GGA-PBE gives Si<sub>2</sub>GeSn (space group P3m1, #156) (+2.4% biaxial strain in the (10-10) plane, other dimensions held) a computed band gap of 0.00 eV. In experiments on HfS2 (P-3m1), the band gap is 1.99 eV (1T, CdI2-type, 300 K, optical absorption). GW (G0W0@PBE) predicts that 1T-HfS<sub>2</sub> has a computed band gap of 1.88 eV. Experiment gives unstrained CdTe (F-43m) a band gap of 1.45 eV (bulk). HSE06 predicts that cubic CdTe (+1% uniaxial strain along [111]) has a computed band gap of 1.37 eV. As measured, GaAl2N3 (alloy, P63mc) has a band gap of 4.87 eV (film, optical transmittance and reflectance). r²SCANh predicts that the gallium aluminum nitride GaAl<sub>2</sub>N<sub>3</sub> (space group P3m1, #156) (on the lattice of InAl2N3) has a computed band gap of 3.36 eV. Experimentally, unstrained SrTiO3 (Pm-3m) has a band gap of 3.2 eV (powder, photoelectrochemical photocurrent spectrum). PBE+U predicts that SrTiO3 (space group Amm2) (on the lattice of BaTiO3) has a computed band gap of 2.16 eV. In the lab, Ga0.5In0.5As (alloy) shows a band gap of 0.8 eV (polycrystal, 100 K, direct, n = 5e16 to 2.5e18 cm-3, photoconductivity). r²SCAN predicts that CuPt-ordered GaInAs<sub>2</sub> (space group R3m, #160) (remark: doubtful: the gap is so narrow that the bands may be crossed or inverted) has a computed band gap of 0.11 eV. In the lab, AlP (F-43m) shows a band gap of 2.4 eV (cubic, 298 K). GW (G0W0@PBE) predicts that zinc-blende AlP (space group F-43m) has a computed band gap of 2.33 eV. rev-vdW-DF2 gives the manganese thallium sulfide Mn<sub>2</sub>TlS<sub>2</sub> (space group I4/mmm, #139) a computed band gap of 0.00 eV. HSE06@PBE gives AlCsSiO<sub>4</sub> (space group P6<sub>3</sub>, #173) a computed band gap of 6.37 eV. Measurements on Si (Fd-3m) find a band gap of 1.12 eV (adamantine, 300 K). GW (G0W0@LDA) predicts that diamond cubic Si has a computed band gap of 1.16 eV. LDA gives SnGe<sub>2</sub>Te<sub>3</sub> (space group C2/m, #12) (remark: doubtful: the gap is so narrow that the bands may be crossed or inverted) a computed band gap of 0.08 eV. LDA predicts that the zirconium hafnium oxide ZrHf<sub>3</sub>O<sub>8</sub> (space group Cmmm, #65) (+3.6% shear strain between [001] and [100]) has a computed band gap of 3.46 eV.